Simulation summary

* Sc2MoSi5 (space group I4mm): PET-OMat-S (machine-learned potential) (remark: without LO-TO splitting) maximum zone-center phonon frequency (no LO-TO splitting) 366 cm^-1
* Pt3Sc2Mg2 (space group R-3m): rSCAN DOS within ~0.2 eV of E_F 0.522 states/eV per atom
* La4In4SeS (space group C2/m): SevenNet-l3i5 (machine-learned potential) lowest zone-center optical phonon frequency (negative if imaginary) 42.84 cm^-1
* PdOsAs (space group F-43m): optB88-vdW DOS within ~0.2 eV of E_F 0.470 states/eV per atom, average electron speed at the Fermi level 6.716 10⁵ m/s
* Ni2BaAs2 (space group C2/m): GGA-PBEsol computed band gap E_g 0.00 eV; vs measured: band gap 0 eV (a metal, no gap)
* Zn2MgSrGe2 (space group P-3m1), -1.6% biaxial strain in the (0001) plane: SOGGA DOS within ~0.2 eV of E_F 0.194 states/eV per atom, energy relative to the unstrained structure 4.465 meV atom⁻¹, mean in-plane normal stress in the tension-positive convention -2.494 GPa
* Nb2WB6 (space group R-3m), on the lattice of Mo2WB6: LDA (VWN) DOS within ~0.2 eV of E_F 0.396 states/eV per atom
* HgCoC4N4Se3S (space group P1): r²SCAN maximum local spin moment 2.478 μ_B
* InTl4P3S3 (space group Pmm2): r²SCAN formation energy from the elements -0.08 eV per atom
* Zn3MgGe4As8 (space group P1): HSE formation energy from the elements -0.26 eV per atom
* ordered MgAl2.5In0.5 (space group C222): PET-OMat-S (machine-learned potential) (remark: doubtful) formation energy referenced to the I4/mmm phases of MgIn3 and MgAl3 39.53 meV atom⁻¹
* Al2PAsO8 (space group Cmmm), +3.6% shear strain between [001] and [100]: GGA-PBEsol energy relative to the unstrained structure 7.888 meV atom⁻¹, shear component of the stress tensor 8.210 GPa
* MoPt2-type VPt2 (space group Immm), +2% biaxial strain in the (001) plane, other dimensions held: MEAM (force field) lowest zone-center optical phonon frequency (negative if imaginary) 110.9 cm^-1
* ZnMg5S2Se2Te2 (space group P1): HSE (remark: without LO-TO splitting) maximum zone-center phonon frequency (no LO-TO splitting) 335 cm^-1
* Sn2La (space group I41/amd): GGA-PBEsol lowest zone-center optical phonon frequency (negative if imaginary) 15.85 cm^-1
* ordered Sn0.25Si0.75 (space group Cmcm), -2% biaxial strain in the (001) plane: AM05 DOS within ~0.2 eV of E_F 0.113 states/eV per atom
* BAl3AsSb3 (space group R3m): PET-OMAD-S (machine-learned potential) volume 24.6 Å3/atom
* PtCuPd4Fe2 (space group Cmmm), at 8 GPa: AM05 DOS within ~0.2 eV of E_F 0.702 states/eV per atom, spin polarisation of the electronic states near the Fermi level -37.73 %, maximum local spin moment 3.158 μ_B
* NbBiPb2O6 (space group C2/m): HSE computed band gap E_g 2.74 eV
* HgAg2SiSeTe3 (space group Cm): MACE-MPA-0 (machine-learned potential) (remark: without LO-TO splitting) maximum zone-center phonon frequency (no LO-TO splitting) 323 cm^-1
* CsRb4I2Cl3 (space group Immm): GGA-PBEsol orientationally averaged electronic relative permittivity ε_r,∞ 2.629, directionally averaged long-wavelength refractive index 1.621
* Co2NbSi2 (space group I4/mmm), +2.4% biaxial strain in the (100) plane: GGA-PBEsol volume 12.8 Å3/atom
* Ga5N4As (space group I-4m2), on the lattice of Al5N4As: r²SCAN DOS within ~0.2 eV of E_F 0.065 states/eV per atom
* I (space group P2/c): rVV10 minimum first-shell distance around I 3.005 angstrom, longest I bond length in the first coordination shell 3.005 angstrom